Formula  Space group  Functional  Calculated band gap [eV]  measured
InTe  P63/mmc  HSE06  0.71  InTe (P63/mmc): band gap 1.8 eV (film, 2 layers, scanning tunnelling spectroscopy)